Calculated properties

With DFT (r2SCAN), we obtain for Sc32AuSb31 [Im-3m] an average volume per atom of 23.5 A^3/atom.
With DFT (r2SCAN), we obtain for the (3 1 2) surface plane of Ti6PtSb [Pm-3] a WF of 3.54 eV.
With r2SCAN+rVV10, we obtain for Sc18In12Te36Cl [P-1] (NSP calculation) an average volume per atom of 31.0 A^3/atom.
Calculations on Sc3Hf2Si4 [P41212] with DFT (r2SCAN) yield a shear modulus μ of 74 GPa and a Young's modulus of elasticity of 184 GPa.
With DFT (r2SCAN), we obtain for the (001) surface of InAsO3 [Pnma] a specific surface energy of 0.32 J/m².
Calculations on famatinite Cu3SbS4 [I-42m] with r2SCAN+rVV10 yield a crystal density of 4.78 g/cm^3, an E_coh of 3.75 eV/atom and a total density of states (TDOS) at E_F of 0.125 per eV per atom. Experiment gives it a density of 4.57 g/cm³ (famatinite).
With DFT (r2SCAN), we obtain for Zr3Pd12Hg [P4/mmm] a formation energy from the elements of -0.71 eV/atom.
With DFT (r2SCAN), we obtain for HfSn9O20 [C2/m] an average volume per atom of 12.2 A^3/atom.
With r2SCANh, we obtain for bytízite (Cu3SbSe3) a formation energy from the elements of -0.24 eV/atom. As measured, it has a formation enthalpy of -164 kJ/mol (at 298 K, by electromotive force measurements).
With hybrid DFT (HSE06), we obtain for BaTm2ZnO5 [Pnma] a crystal density of 8.61 g/cm^3 and a formation energy with respect to competing phases of 21 meV atom⁻¹.
With r2SCAN+rVV10, we obtain for LuBi(BO3)2 [R-3] a formation energy from the elements of -2.69 eV/atom.
Calculations on LaCoB5O10 [P21/c] with r2SCAN+U (remark: the magnetic order is undecided) yield a net magnetic moment μ of 0.18 μB per atom.
Calculations on MgCd3(CO3)4 [R-3] with DFT (r2SCAN) yield an average volume per atom of 10.9 A^3/atom.
With DFT (r2SCAN), we obtain for the (1 1 1) surface plane of Ag2ZnAl [Pmm2] a specific surface energy of 0.95 J/m².
Calculations on the (2 1 1) surface plane of LiAg7Mg16Ga8Te32 [I-42m] with DFT (r2SCAN) yield a specific surface energy of 0.43 J/m².
With r2SCAN+U, we obtain for SrBiVO5 [P-1] a bulk modulus B_0 of 41 GPa.
With DFT (r2SCAN), we obtain for an O interstitial in rock-salt indium arsenide [Fm-3m] a binding energy of a single interstitial O atom of 1.80 eV, a partial atomic volume of a single added O atom of 13.1 Å3 and a net spin moment change of the simulation cell after inserting one oxygen atom of 0.00 Bohr magnetons.
Calculations on the (3 3 1) surface plane of ZrCu4Ag [F-43m] with DFT (r2SCAN) yield a specific surface energy of 1.91 J/m².
With hybrid DFT (HSE06), we obtain for ullmannite-type BiIrSe a calculated E_gap of 1.20 eV.
Calculations on a dilute Au solute in V2Mo2C3 [C2/m] with DFT (r2SCAN) yield a Mo-site substitutional solution enthalpy of Au of 3.06 eV, an E_sol(Au_Mo) at the solubility limit of 3.06 eV and a ΔV per Au-for-Mo substitution of 3.4 Å3.
With DFT (r2SCAN), we obtain for the (0 1 0) surface plane of V3Si2O8 [Cmce] a specific surface energy of 1.85 J/m².
With DFT (r2SCAN), we obtain for Pr2Ni2Au [Cmmm] (remark: 4f moments left out) a net magnetic moment μ of 0.00 μB per atom.
With r2SCAN+rVV10, we obtain for the (01-18) surface plane of CdInAsS [R3m] a specific surface energy of 0.63 J/m².
With G₀W₀@r2SCAN (with r2SCAN's spin-orbit coupling added), we obtain for melilite-type Ca2ZnSi2O7 a calculated smallest direct gap from G0W0 with spin-orbit coupling of 7.55 eV and a calculated ΔE_g (direct minus fundamental, SOC-corrected G0W0) of 0.30 eV.
With the study of a defect (r2SCAN, along one configuration coordinate), we obtain for Zr incorporated on the Pa sublattice in Li3PaS4 [P2/c] a FWHM of the defect emission band at room temperature of 0.52 eV and a defect electron-phonon coupling strength (Huang-Rhys S) of 28.6.
Calculations on the (0001) surface plane of Zr2ZnN [P63/mmc] with DFT (r2SCAN) yield a specific surface energy of 1.60 J/m².
Calculations on Ni7Cu3 [R-3m] with DFT-PBEsol yield a calculated E_gap of 0.00 eV.
With DFT (r2SCAN), we obtain for a neutral N monovacancy in YZr4N4 [C2/m] (N-rich chemical potentials) a ΔE_f of 4.02 eV.
With r2SCAN+rVV10, we obtain for the (1 1 0) surface plane of NbZn2Ga [P4/mmm] a WF of 4.20 eV.
With DFT (r2SCAN), we obtain for Fe3GaSi2 [P-3m1] a crystal density of 7.66 g/cm^3, a formation energy with respect to competing phases of 105 meV atom⁻¹, an E_coh of 4.48 eV/atom and a total density of states (TDOS) at E_F of 0.37 per eV per atom.
With DFT (r2SCAN), we obtain for ScTaN2 [R-3m] a shear modulus μ of 167 GPa and a Young's modulus of elasticity of 418 GPa.
With DFT (r2SCAN), we obtain for LiAlTiO4 [Imma] a net magnetic moment μ of 0.00 μB per atom.